* InGa3N2As2 (space group Cm), (010) surface, 9.0 Å film: r2SCAN computed minimum direct band gap 0.369 eV
* TaNbRu3 (space group Cmcm): LDA (remark: doubtful: it includes the strain energy of another functional's geometry) energy of mixing ΔE_mix (reference states: Ta2Ru3 and Nb2Ru3, both in space group I4/mmm) 0.630 meV/atom
* ScMo5 (space group Cmmm): HISS computed VBM–CBM gap 0.00 eV
* Sc2RuAl3 (space group P63/mmc): r2SCAN+SOC computed VBM–CBM gap 0.00 eV
* TaSn4S7Se3 (space group P3m1): r2SCAN+SOC electronic density of states near the Fermi level (within about 0.4 eV) 0.170 states/eV per atom
* Sc3Zr2N4(10-11) surface (space group R-3m), 11.0 Å thick film: PBEsol γ_surf 2.80 J/m²
* Rb3TaSe3Te (space group Cmc21): PBEsol directional harmonic mean hole mass ⟨1/m_h*⟩⁻¹ 1.124 m_e
* Hf2MoN3 (space group P-6m2), neutral N self-interstitial (N_i), 48 atoms/cell: HSE06 electronic density of states near the Fermi level (within about 0.4 eV) 0.262 states/eV per atom
* Be2Zn3SSe4 (space group Cm): evGW0@r2SCAN computed maximum gap around the Fermi energy 3.689 eV, computed HOMO-LUMO energy gap ΔE_HL 3.689 eV
* CuZn15 (space group P-6m2), neutral Zn vacancy (site 3 of 5), 48-atom cell: HISS electronic density of states near the Fermi level (within about 0.4 eV) 0.139 states/eV per atom
* ordered Ga0.75Al0.25Se0.5S0.5 (space group P3m1), neutral Al vacancy (V_Al), 32 atoms/cell: LDA (remark: doubtful: the moment doesn't fit the electron count, so bands are partly filled on this k-mesh) total spin magnetic moment of the cell 0.601 μ_B, largest local spin magnetic moment μ_spin 0.061 μ_B
* YInGa2Al2N6 (space group C2): SevenNet-l3i5+D3(BJ) (machine-learned potential) isotropic shear modulus μ (Hill approximation) 57.54 GPa, VRH Young's modulus 154.2 GPa, highest zone-center phonon frequency of the computed cell 684.5 cm-1, energy of mixing ΔE_mix (reference states: InGaAlN3 and YGaAlN3, both in space group Imm2) -14.32 meV/atom, isotropic Poisson ratio (VRH) 0.340, aggregate compressional wave velocity V_P 6.755 km s⁻¹
* ordered Hf0.25Zr0.25Ti0.5N (space group P4/mmm), substitutional Ge on the Ti site (Ge_Ti), 1 out of 8: r2SCAN electronic density of states near the Fermi level (within about 0.4 eV) 0.396 states/eV per atom
* Mg6CuZn (space group I4/mmm), (100) surface, 4.4 Å film: PET-MAD-S 1.6 (machine-learned potential) γ_surf 0.83 J/m²
* CsRb3Pd2H8 (space group P-4): PBEsol computed VBM–CBM gap 3.03 eV
* Tl5BiTe4, (110)-oriented slab, ca. 9 Å thick, in the ordered crystal's own setting: HSE06 ionisation energy 4.69 eV
* LuScNb2O8 (space group P2): PBEsol directional harmonic mean hole mass ⟨1/m_h*⟩⁻¹ 2.309 m_e
* VAl5, (10-10)-oriented slab, ~13 Å thick ({11-20} of the parent hexagonal lattice): PBEsol+DMFT maximum dynamically screened moment of a d shell in the paramagnetic state 3.036 μ_B, largest instantaneous d-shell magnetic moment 3.325 μ_B
* antiferrodistortive SrTiO3, substitutional Pb on the Sr site (Pb_Sr), 1 out of 8: HSE06 computed maximum gap around the Fermi energy 3.393 eV, computed HOMO-LUMO energy gap ΔE_HL 3.393 eV; vs experiment: SrTiO3 (perovskite, I4/mcm): band gap = 3.25 eV (single crystal, 8 K, time-gated photoluminescence)
* ordered Hf0.5Ti0.5Se2 (space group C2/m), two-dimensional crystal, 2 ML: LDA electronic density of states near the Fermi level (within about 0.2 eV) 0.186 states/eV per atom
* ScAu4(001) surface (space group I4/m), 8.1 Å thick film: HSE03 work function 4.30 eV
* Sc4Ag2ZnGa (space group R-3m), (11-20) surface, 9.5 Å film: LDA work function 3.97 eV
* CoPdSn2 (space group P-3m1): PBEsol V/N 18.0 A^3/atom
* ordered GaP0.5As0.5, (110)-oriented slab, ~10 Å thick, outermost As replaced by Sb: PBEsol computed VBM–CBM gap 0.58 eV